{"compound": "RuNiCuAl2", "space_group": "I4mm", "method": "HSE06", "calculated energy band gap [eV]": 0.00}
{"compound": "hcp Au", "space_group": "P63/mmc", "system": "(11-20) surface, 5.7 Å film", "experiment": "bulk Au (Fm-3m): band gap = 0 eV (a metal, no gap)", "method": "HSE06", "calculated energy band gap [eV]": 0.00}
{"compound": "Al₄PSb₃", "space_group": "Cm", "method": "HSE06", "calculated energy band gap [eV]": 0.92}
{"compound": "LiSrP", "space_group": "P-6m2", "method": "r2SCAN", "calculated energy band gap [eV]": 1.17}
{"compound": "TiTaMo₃ (110) surface", "space_group": "Fmm2", "system": "10.4 Å thin film", "method": "HSE06", "calculated energy band gap [eV]": 0.00}
{"compound": "Ca₂Mg₁₀Al₃Ga", "space_group": "C2", "method": "HSE06", "calculated energy band gap [eV]": 0.00}
{"compound": "Cu₂ZrS₃", "space_group": "C2/m", "method": "WC", "calculated energy band gap [eV]": 0.59}
{"compound": "Si (silicon)", "space_group": "P2₁/m", "experiment": "Si (phase not stated): band gap = 1.17 eV (near 0 K)", "method": "PBEsol", "calculated energy band gap [eV]": 0.16}
{"compound": "Mg₂Pb₂Se₃Te (010) surface", "space_group": "P1", "system": "10.4 Å thin film", "method": "HISS+SOC", "remark": "doubtful: the cell's symmetry or starting geometry may have kept it from a lower structure", "calculated energy band gap [eV]": 1.23}
{"compound": "PuBi", "space_group": "Fm-3m", "system": "(110) surface, 8.9 Å film", "method": "PBEsol+SOC", "remark": "not the ground state", "calculated energy band gap [eV]": 0.00}
{"compound": "Ag₂GeS₂Se", "space_group": "Cmc2₁", "method": "HSE12s", "calculated energy band gap [eV]": 1.65}
{"compound": "LaCmCl₆", "space_group": "P6̄", "method": "HSE06", "calculated energy band gap [eV]": 5.61}
{"compound": "Ta₂NiS₄", "space_group": "P3̄m1", "system": "atomically thin sheet, 2L", "method": "HSE06+D3(BJ)", "calculated energy band gap [eV]": 0.00}
{"compound": "Bi₂Te₃ (bismuth(III) telluride)", "space_group": "R3m", "system": "atomically thin sheet, thickness 1 layer", "experiment": "Bi2Te3 (R-3m): band gap = 0.5 eV (film, 1 layer, In situ ARPES)", "method": "GW (G0W0@r2SCAN)", "calculated energy band gap [eV]": 1.53}
{"compound": "Mg₄VO₅", "space_group": "I4/m", "method": "HSE06", "remark": "not the ground state", "calculated energy band gap [eV]": 2.72}
{"compound": "MoRhCo₂ (112̄0) surface", "space_group": "P3m1", "system": "5.3 Å thin film", "method": "r2SCAN+rVV10", "calculated energy band gap [eV]": 0.00}
{"compound": "Ti₂VIr₃ (110) surface", "space_group": "P4/mmm", "system": "8.0 Å thin film", "method": "BEEF-vdW", "calculated energy band gap [eV]": 0.00}
{"compound": "Ti₄Ru (112̄0) surface", "space_group": "R3̄m", "system": "8.8 Å thin film", "method": "vdW-DF-cx", "calculated energy band gap [eV]": 0.00}
{"compound": "Ru₄Ir (101̄1) surface", "space_group": "R3̄m", "system": "4.6 Å thin film", "method": "HSE06", "calculated energy band gap [eV]": 0.00}
{"compound": "PtCu4", "space_group": "I4/m", "method": "LDA", "calculated energy band gap [eV]": 0.00}
{"compound": "Na₂PdH₆ (111) surface", "space_group": "Fm3̄m", "system": "4.2 Å thin film", "method": "HSE12s", "calculated energy band gap [eV]": 4.63}
{"compound": "ZrNiSi", "space_group": "P4/nmm", "system": "(001) surface, 6.3 Å film", "method": "LDA", "calculated energy band gap [eV]": 0.00}
{"compound": "CaPt2Ga2", "space_group": "I4/mmm", "method": "PBEsol", "calculated energy band gap [eV]": 0.00}
{"compound": "Sc₂InN₃", "space_group": "Pmmn", "method": "r2SCAN", "calculated energy band gap [eV]": 1.34}